Calculated properties

With HSE06 hybrid DFT, we obtain for TiCo₂Sn (P4/mmm) (biaxial ε∥ = +0.5%, (001) plane) (remark: doubtful) an average DOS within approximately ±0.2 eV of the Fermi level of 0.146 states/eV per atom, a spin polarization near the Fermi level of 59.23 % and a largest local spin magnetic moment μ_spin of 1.547 Bohr magnetons. Measurements on unstrained TiCo2Sn (Fm-3m) find an ordered moment of 1.03 μB (for Co, Moment per Co).

Calculations on Zr₃Nb₃Ir₂ (Pmm2) with r²SCAN+SOC yield an average DOS within approximately ±0.2 eV of the Fermi level of 0.799 states/eV per atom.

Calculations on CrCu₃ (Pmmn) with DFT-LDA (remark: not the ground state) yield an average DOS within approximately ±0.2 eV of the Fermi level of 0.732 states/eV per atom, a spin polarization near the Fermi level of 30.44 % and a largest local spin magnetic moment μ_spin of 2.916 Bohr magnetons.

With DFT-LDA, we obtain for Mg4Rh2IrAu (R-3m) an average DOS within approximately ±0.2 eV of the Fermi level of 0.384 states/eV per atom.

Calculations on CrB (Cmcm) (sheared by +4.5% between the [001] and [100] axes) with rev-vdW-DF2 yield an average DOS within approximately ±0.2 eV of the Fermi level of 0.674 states/eV per atom and a mean magnitude of the group velocity on the Fermi surface of 3.332 10⁵ m/s.

Calculations on Co₄PdPt (Cm) with DFT (PBEsol) yield an average DOS within approximately ±0.2 eV of the Fermi level of 1.004 states/eV per atom, a spin polarization near the Fermi level of -70.31 % and a largest local spin magnetic moment μ_spin of 1.841 Bohr magnetons.

Calculations on Na₂Nb₂SeS₅ (Cm) with WC yield an average DOS within approximately ±0.2 eV of the Fermi level of 0.182 states/eV per atom.

With DFT (PBEsol), we obtain for LaCoPb (P4/nmm) an average DOS within approximately ±0.2 eV of the Fermi level of 0.983 states/eV per atom, a spin polarization near the Fermi level of -10.35 %, a largest local spin magnetic moment μ_spin of 0.888 Bohr magnetons, an atomic orbital magnetic moment (most magnetic element) of 0.091 Bohr magnetons, a VRH shear modulus G of 19.37 GPa and an E_Hill of 52.74 GPa.

With GAM, we obtain for W3Cu2Al4 (C2/m) an average DOS within approximately ±0.2 eV of the Fermi level of 0.649 states/eV per atom.

Calculations on LaZrP2 (R-3m) with HSE06 hybrid DFT yield an average DOS within approximately ±0.2 eV of the Fermi level of 0.330 states/eV per atom and a mean magnitude of the group velocity on the Fermi surface of 7.333 10⁵ m/s.

With BEEF-vdW, we obtain for Ti2Cu4Ni2B (I4/mmm) an average DOS within approximately ±0.2 eV of the Fermi level of 1.221 states/eV per atom.

With r2SCAN meta-GGA, we obtain for CuGe (Immm) (on the lattice of CuSi) an average DOS within approximately ±0.2 eV of the Fermi level of 0.253 states/eV per atom and a mean magnitude of the group velocity on the Fermi surface of 9.186 10⁵ m/s.

Calculations on TiPt₃Au₂ (Cmmm) with DFT (PBEsol) yield an average DOS within approximately ±0.2 eV of the Fermi level of 0.481 states/eV per atom, a VRH shear modulus G of 79.72 GPa, an E_Hill of 214.3 GPa, a polycrystalline Poisson's ratio ν (Hill average) of 0.344, a polycrystalline longitudinal sound velocity of 4.282 km/s and a transverse sound velocity vt of the polycrystalline aggregate of 2.087 km/s.

Calculations on Hf₂OsPdP₂ (P4̄m2) with TPSS yield an average DOS within approximately ±0.2 eV of the Fermi level of 0.025 states/eV per atom.

Calculations on YB₆ (Pm3̄m) (biaxial ε∥ = +2%, (110) plane) with DFT-LDA yield an average DOS within approximately ±0.2 eV of the Fermi level of 0.121 states/eV per atom, a total energy per atom referenced to zero strain of 6.908 meV/atom and a direction-averaged in-plane stress σip (positive for tension) of 6.086 GPa.

With MS0, we obtain for BaAg₂InSe₄ (I4̄2m) an average DOS within approximately ±0.2 eV of the Fermi level of 0.311 states/eV per atom.